crystal	space group	system	functional	remark	result	experimental value
Y<sub>2</sub>VN<sub>2</sub>O<sub>2</sub>	P-6m2	P = 2.5 GPa	HSE06	-	theoretical band-gap energy 0.00 eV	-
CsAu<sub>3</sub>O<sub>2</sub>	P-3m1	-	GGA-PBE	-	min. optical phonon freq. at Γ (imag. as negative) 18.50 1/cm; orientationally averaged electronic relative permittivity ε<sub>r</sub>,∞ 4.193; direction-averaged n(0) 2.048	-
FeAsS	P2<sub>1</sub>/c	(100) biaxial strain, ε = -3%	LDA	-	lattice parameter a 5.666 angstrom; b 5.393 angstrom; unit-cell parameter c 5.484 angstrom; density 6.936 g/cm³; mean nearest-neighbour distance 2.164 angstrom; minimum first-shell distance around As 2.278 angstrom	FeAsS (P21/c): a = 5.761, b = 5.684, c = 5.767 Å (single crystal, 298 K, single-crystal X-ray diffraction, on the paper's own axes); unstrained FeAsS (arsenopyrite, P21/c): density 6.1 g/cm³ (specific gravity)
AgCu<sub>2</sub>Sn	F-43m	-	GGA-PBE	-	cell volume per atom 16.5 A^3/atom	-
ordered Zr<sub>0.5</sub>Ti<sub>0.5</sub>S<sub>3</sub>	-	2D slab, isotropic in-plane strain of +1.5%	GGA-PBE	doubtful	electron affinity (EA) 5.07 eV	-
SnReS<sub>2</sub>Se<sub>2</sub>	P-6m2	-	PBE+D3(BJ)	-	formation enthalpy -0.17 eV atom⁻¹	-
ordered Mg<sub>0.25</sub>Zn<sub>0.75</sub>O	P3m1	(0001) biaxial strain, ε = -2.4%	GGA-PBE	without LO-TO splitting	highest Γ-point phonon frequency 596 1/cm	-
Heusler MgNi<sub>2</sub>Sn	-	-	SevenNet-l3i5 (machine-learned potential)	-	cell volume per atom 14.6 A^3/atom	volume 14.17 Å³/atom (diffraction)
wurtzite AlP	P6<sub>3</sub>mc	uniaxially strained by +3% along [1-100]	GFN1-xTB (tight binding)	-	strain energy per atom 5.904 meV per atom; stress along the uniaxial loading direction (positive for tension) 2.900 GPa	-
Ca<sub>3</sub>PCl<sub>3</sub>	Pm-3m	constrained to the Ca<sub>3</sub>AsCl<sub>3</sub> lattice	r²SCAN	-	electron effective mass m* 0.48 mₑ	-
HfTaNb<sub>2</sub>C<sub>4</sub>	P-6m2	uniaxially strained by -2.25% along [0001]	GGA-PBE	-	lattice parameter a 3.758 angstrom; unit-cell parameter c 8.754 angstrom; density 9.200 g/cm³; mean nearest-neighbour distance 2.162 angstrom; minimum first-shell distance around Ta 2.164 angstrom; longest center-to-vertex distance in the Ta coordination polyhedron 2.170 angstrom	-
InN	-	(0001) biaxial strain, ε = +2.4%	PET-OMat-S (machine-learned potential)	-	strain energy per atom 12.68 meV per atom; average in-plane normal stress (+ tensile, − compressive) 5.206 GPa	-
Ta<sub>2</sub>VMn	P2/m	(001) biaxial strain, ε = +2%	GGA-PBE	-	lattice parameter a 2.887 angstrom; b 4.288 angstrom; unit-cell parameter c 5.125 angstrom; density 12.46 g/cm³; mean nearest-neighbour distance 2.655 angstrom; minimum first-shell distance around Mn 2.645 angstrom	-
InBiSeTe<sub>2</sub>	R3m	-	HSE06	-	theoretical band-gap energy 0.54 eV	-
MnFeAlAs	P21	+2% uniaxial strain along [100]	WC	-	density of states within about 0.2 eV of the Fermi energy 0.598 states/eV per atom; spin polarization near the Fermi level -58.75 %; maximum local spin moment 2.043 Bohr magnetons	-
KF	Fm-3m	(001) biaxial strain, ε = +2.4%	LDA	-	cell volume per atom 17.8 A^3/atom	unstrained KF (Fm-3m): volume 19.11 Å³/atom (diffraction)
ordered Ta<sub>0.2</sub>Nb<sub>0.8</sub>P	P-6m2	(0001) biaxial strain, ε = +2%	PET-MAD-S 1.6 (machine-learned potential)	-	strain energy per atom 10.90 meV per atom; average in-plane normal stress (+ tensile, − compressive) 5.384 GPa	-
InNbS<sub>4</sub>	R-3m	-	GGA-PBE	-	density of states within about 0.2 eV of the Fermi energy 0.472 states/eV per atom	-
Hf<sub>2</sub>ZrNbO<sub>8</sub>	Pmm2	(010) biaxial strain, ε = +2.4%	GGA-PBE	doubtful	density of states within about 0.4 eV of the Fermi energy 0.255 states/eV per atom	-
AuAlO<sub>2</sub>	R3m	P = 4.5 GPa	GGA-PBE	-	lattice parameter a 2.863 angstrom; unit-cell parameter c 18.78 angstrom; density 9.565 g/cm³; mean nearest-neighbour distance 1.979 angstrom; average distance from the Au site to its first coordination shell 2.170 angstrom	-
PtBi<sub>2</sub>	I4/mmm	(001) biaxial strain, ε = -1%	LDA	-	density of states within about 0.2 eV of the Fermi energy 0.428 states/eV per atom	-
ordered Sc<sub>0.5</sub>Al<sub>0.5</sub>N	C2/m	uniaxially strained by -1% along [001]	GGA-PBEsol	-	ε(0) 38.6	-
LiBiO<sub>3</sub>	R-3	-	SevenNet-l3i5 (machine-learned potential)	-	min. optical phonon freq. at Γ (imag. as negative) 82.04 1/cm	-
CuCr<sub>2</sub>S<sub>2</sub>Te<sub>2</sub>	Cm	-	MACE-MPA-0 (machine-learned potential)	-	isotropic shear modulus μ (Hill approximation) 26.17 GPa; modulus of elasticity (Hill average) 69.13 GPa; Voigt-Reuss-Hill Poisson ratio ν<sub>VRH</sub> 0.321; polycrystalline longitudinal elastic wave velocity v<sub>l</sub> 4.240 km/s; transverse elastic wave velocity in the polycrystal 2.179 km/s; θ<sub>D</sub> from the mean sound velocity 263.5 K	-
ZrSnS4	-	sheet, +2% uniaxial strain in its plane, at right angles to a shortest lattice vector, other dimensions held	HSE06	-	theoretical lowest direct band-gap energy E<sub>dir</sub> 1.707 eV	-
SnPb<sub>3</sub>Se<sub>2</sub>Te<sub>2</sub>	Pm	-	GGA-PBEsol	doubtful: it includes the strain energy of another functional's geometry	formation enthalpy -0.37 eV atom⁻¹	-
InNbO<sub>4</sub>	Cmmm	-	GGA-PBE	-	theoretical lowest direct band-gap energy E<sub>dir</sub> 2.011 eV	-
Ga<sub>4</sub>Al<sub>3</sub>As<sub>6</sub>Bi	I-4m2	-	MACE-MPA-0 (machine-learned potential)	-	bulk elastic modulus 62 GPa	-
CoAg<sub>2</sub>Cu	P-6m2	-	PET-OMat-S (machine-learned potential)	-	min. optical phonon freq. at Γ (imag. as negative) 54.78 1/cm	-
Li<sub>4</sub>PbSe<sub>2</sub>I<sub>2</sub>	P4/mmm	-	PBE+SOC	doubtful: it includes the strain energy of another functional's geometry	formation enthalpy -1.00 eV atom⁻¹	-
SnCdSSe	Pmm2	-	revPBE	-	electron effective mass m* 0.36 mₑ	-
ilmenite-type SnMnO<sub>3</sub>	R-3	P = 2.5 GPa	GGA-PBEsol	-	cell volume per atom 11.7 A^3/atom	SnMnO3 (R-3) at ambient pressure: volume 12.02 Å³/atom (diffraction)